At the LDA level, orthorhombic Ga₃In₂P₂As₃ [No. 44] (4 GPa) shows a directional harmonic mean hole mass ⟨1/mh*⟩⁻¹ of 0.101 m_e.
At the PBEsol level, monoclinic Ti₂CaBaO₆ [No. 6] shows a directional harmonic mean hole mass ⟨1/mh*⟩⁻¹ of 1.198 m_e.
According to PBE, orthorhombic Ti₂CaSrO₆ [No. 63] (+2% biaxial (001) strain at constant perpendicular cell length) (remark: doubtful) has a directional harmonic mean hole mass ⟨1/mh*⟩⁻¹ of 1.748 m_e.
According to PBEsol, a sheet of bismuth sulfide (ε_biax = +1% in plane) has a directional harmonic mean hole mass ⟨1/mh*⟩⁻¹ of 1.450 m_e, a strain energy of 0.959 meV/atom and a mean normal membrane stress (tension positive) of 0.407 N/m.
At the r2SCAN+rVV10 level, hexagonal B₂NP [No. 187] shows a directional harmonic mean hole mass ⟨1/mh*⟩⁻¹ of 0.121 m_e.
At the LDA level, trigonal ZnPb₂I₆ [No. 156] shows a directional harmonic mean hole mass ⟨1/mh*⟩⁻¹ of 0.588 m_e.
According to PBE, hexagonal Mg₂PBr [No. 187] has a directional harmonic mean hole mass ⟨1/mh*⟩⁻¹ of 0.605 m_e.
According to PBE+D3(BJ), ZrTiCl8 [P2] (+1.5% biaxial strain in the (001) plane, other dimensions held) (remark: doubtful) has a directional harmonic mean hole mass ⟨1/mh*⟩⁻¹ of 2.132 m_e.
At the r2SCAN level, cubic lanthanum aluminate (under +2.25% shear between [001] and [110]) shows a directional harmonic mean hole mass ⟨1/mh*⟩⁻¹ of 0.938 m_e.
At the LDA level, CuAu-ordered Ga₀.₅Al₀.₅As (uniaxial [100] strain of +1.5%) shows a directional harmonic mean hole mass ⟨1/mh*⟩⁻¹ of 0.153 m_e, a strain energy of 1.744 meV/atom and a uniaxial stress (tension positive) of 1.665 GPa.
According to PBE, tetragonal CdMgGe₂O₄ [No. 99] has a directional harmonic mean hole mass ⟨1/mh*⟩⁻¹ of 0.977 m_e.
At the PBEsol level, Li4GeCO6 [C2] (at 4 GPa) shows a directional harmonic mean hole mass ⟨1/mh*⟩⁻¹ of 1.869 m_e.
According to r2SCAN, PbSe2O5 [P21/c] (-1.5% uniaxial strain along [010]) has a directional harmonic mean hole mass ⟨1/mh*⟩⁻¹ of 1.534 m_e, a strain energy of 1.009 meV/atom and a uniaxial stress (tension positive) of -1.135 GPa.
According to PBEsol, orthorhombic BST50 [No. 38] (uniaxial [001] strain of +1.5%) (remark: doubtful) has a directional harmonic mean hole mass ⟨1/mh*⟩⁻¹ of 1.266 m_e.
At the revPBE level, wurtzite Si₀.₅Ge₀.₅ shows a directional harmonic mean hole mass ⟨1/mh*⟩⁻¹ of 0.172 m_e.
According to GLLB-SC, quartz (silica) [No. 154] (4.5 GPa) (remark: doubtful) has a directional harmonic mean hole mass ⟨1/mh*⟩⁻¹ of 5.175 m_e.
According to r2SCAN, monoclinic scandium aluminate [No. 8] (uniaxial [100] strain of -0.8%) (remark: doubtful) has a directional harmonic mean hole mass ⟨1/mh*⟩⁻¹ of 1.639 m_e.
According to vdW-DF-cx, tetragonal ordered Sn₀.₁Si₀.₉ [No. 119] (remark: doubtful: the gap is so narrow that the bands may be inverted) has a directional harmonic mean hole mass ⟨1/mh*⟩⁻¹ of 0.208 m_e.
According to PW91, tetragonal KO₄Br [No. 88] has a directional harmonic mean hole mass ⟨1/mh*⟩⁻¹ of 4.787 m_e.
At the PBEsol level, Na4MnSiF12 [R-3m] (remark: doubtful) shows a directional harmonic mean hole mass ⟨1/mh*⟩⁻¹ of 7.369 m_e.
According to LAK, monoclinic Al₄GaScN₆ [No. 8] (remark: doubtful) has a directional harmonic mean hole mass ⟨1/mh*⟩⁻¹ of 0.922 m_e.
Experiment gives GeS (Pnma) a hole mass of 2.44 m_e (orthorhombic layered, along c, 77 K, ARPES). At the r2SCAN level, orthorhombic germanium monosulfide [No. 62] (remark: doubtful) shows a directional harmonic mean hole mass ⟨1/mh*⟩⁻¹ of 0.503 m_e.
According to r2SCAN, cubic PbSnCa₂O₆ [No. 225] (remark: doubtful) has a directional harmonic mean hole mass ⟨1/mh*⟩⁻¹ of 1.086 m_e.
According to vdW-DF-cx, monoclinic Cd₄P₆ICl [No. 5] has a directional harmonic mean hole mass ⟨1/mh*⟩⁻¹ of 0.459 m_e.
At the LDA level, Al2SeS [R3m] (at 4.5 GPa) shows a directional harmonic mean hole mass ⟨1/mh*⟩⁻¹ of 0.378 m_e.
According to r2SCAN+rVV10, trigonal GeBi₃SbTe₇ [No. 156] has a directional harmonic mean hole mass ⟨1/mh*⟩⁻¹ of 0.087 m_e.
At the PBEsol level, monoclinic AlGa₂YO₆ [No. 8] (remark: doubtful) shows a directional harmonic mean hole mass ⟨1/mh*⟩⁻¹ of 5.334 m_e.
According to r2SCAN+D3(BJ), In3GaTe4 [P3m1] (-3% biaxial strain in the (0001) plane, other dimensions held) has a directional harmonic mean hole mass ⟨1/mh*⟩⁻¹ of 0.235 m_e, a strain energy of 16.64 meV/atom and a mean in-plane stress (negative in compression) of -2.701 GPa.
At the PBE+D3(BJ) level, Cu3TeS3Cl [R3m] (-0.8% biaxial strain in the (10-10) plane) shows a directional harmonic mean hole mass ⟨1/mh*⟩⁻¹ of 0.909 m_e.
According to PBE, orthorhombic Zn₃Cd₄S₇ [No. 44] has a directional harmonic mean hole mass ⟨1/mh*⟩⁻¹ of 0.395 m_e.
At the mBJ level, ilmenite-type ZnTiO3 [R-3] shows a directional harmonic mean hole mass ⟨1/mh*⟩⁻¹ of 1.761 m_e.
According to r2SCAN+rVV10, orthorhombic magnesium cobaltite [No. 59] (-2.4% (100) biaxial strain) (remark: doubtful) has a directional harmonic mean hole mass ⟨1/mh*⟩⁻¹ of 3.190 m_e.